Calculated properties

At the DFT (PBEsol) level, AgCdIrH6 (F-43m) (remark: without LO-TO splitting) shows a highest optical phonon frequency at Γ of 2068 cm⁻¹.
At the DFT (PBEsol) level, PtIr3Ge2Si2 (No. 38) (remark: without LO-TO splitting) shows a highest optical phonon frequency at Γ of 370 cm⁻¹.
According to DFT (r2SCAN), Ba2Ag2S2Se (No. 12) (-1.5% biaxial strain in the (001) plane) (remark: without LO-TO splitting) has a highest optical phonon frequency at Γ of 249 cm⁻¹.
According to PET-OMat-S (machine-learned potential), MgHg3SeTe3 (No. 160) (remark: without LO-TO splitting) has a highest optical phonon frequency at Γ of 248 cm⁻¹.
As measured, unstrained InAs (F-43m) has a highest zone-centre phonon of 217 cm⁻¹ (at room temperature, by Raman scattering). According to GFN1-xTB (tight binding), NaCl-type InAs (-1.5% uniaxial strain along [110]) (remark: without LO-TO splitting) has a highest optical phonon frequency at Γ of 210 cm⁻¹.
According to DFT (r2SCAN), Nb3W5 (No. 229) (remark: without LO-TO splitting) has a highest optical phonon frequency at Γ of 263 cm⁻¹.
In experiments on Ga2S3 (Cc), the highest zone-centre phonon is 407 cm⁻¹ (powder, Raman scattering). At the r2SCAN+D3(BJ) level, Ga2S3 (No. 12) (remark: without LO-TO splitting) shows a highest optical phonon frequency at Γ of 416 cm⁻¹.
According to DFT (PBEsol), CuCdScS3 (No. 8) (remark: without LO-TO splitting) has a highest optical phonon frequency at Γ of 373 cm⁻¹.
According to PET-MAD-S 1.6 (machine-learned potential), Ga3PAsSb (P3m1) (remark: without LO-TO splitting) has a highest optical phonon frequency at Γ of 343 cm⁻¹.
At the PET-OMat-S+D3(BJ) (machine-learned potential) level, CdHgZn3S5 (No. 160) (remark: without LO-TO splitting) shows a highest optical phonon frequency at Γ of 342 cm⁻¹.
According to DFT (PBEsol), Li3CuCl4 (No. 160) (remark: without LO-TO splitting) has a highest optical phonon frequency at Γ of 413 cm⁻¹.
At the DFT (r2SCAN) level, Pt3Ni2 (No. 12) (remark: without LO-TO splitting) shows a highest optical phonon frequency at Γ of 215 cm⁻¹.
At the PET-OMat-S (machine-learned potential) level, Y2MoNbSi2 (No. 115) (remark: without LO-TO splitting) shows a highest optical phonon frequency at Γ of 315 cm⁻¹.
According to hybrid DFT (HSE06), Ga3Al2BP6 (No. 156) (remark: without LO-TO splitting) has a highest optical phonon frequency at Γ of 741 cm⁻¹.
According to optB88-vdW, Y2ScInN4 (No. 65) (remark: without LO-TO splitting) has a highest optical phonon frequency at Γ of 604 cm⁻¹.
At the DFT (r2SCAN) level, SrB2SiO6 (No. 148) (on the lattice of CaB2SiO6) (remark: without LO-TO splitting) shows a highest optical phonon frequency at Γ of 1330 cm⁻¹.
At the MACE-MPA-0 (machine-learned potential) level, NaBa2TaO5 (No. 71) (remark: without LO-TO splitting) shows a highest optical phonon frequency at Γ of 654 cm⁻¹.
At the PET-OMat-S (machine-learned potential) level, In2NSb (No. 156) (on the lattice of In2NAs) (remark: without LO-TO splitting) shows a highest optical phonon frequency at Γ of 512 cm⁻¹.
At the PET-MAD-S 1.6 (machine-learned potential) level, Ca3Cu2Zn2P4 (No. 164) (-1.5% uniaxial strain along [0001]) (remark: without LO-TO splitting) shows a highest optical phonon frequency at Γ of 314 cm⁻¹.
At the DFT (r2SCAN) level, LiCuHgSiS4 (No. 82) (remark: without LO-TO splitting) shows a highest optical phonon frequency at Γ of 515 cm⁻¹.
According to PET-MAD-S 1.6 (machine-learned potential), AgMg2Ga (No. 160) (remark: without LO-TO splitting) has a highest optical phonon frequency at Γ of 259 cm⁻¹.
According to AM05, Cs2MgH4 (No. 139) (-1.6% uniaxial strain along [100]) (remark: without LO-TO splitting) has a highest optical phonon frequency at Γ of 985 cm⁻¹.
According to PET-MAD-S 1.6 (machine-learned potential), BaB2SiO6 (No. 148) (remark: without LO-TO splitting) has a highest optical phonon frequency at Γ of 1250 cm⁻¹.
At the PET-OMat-S (machine-learned potential) level, ScZrRuRh (No. 216) (remark: without LO-TO splitting) shows a highest optical phonon frequency at Γ of 244 cm⁻¹.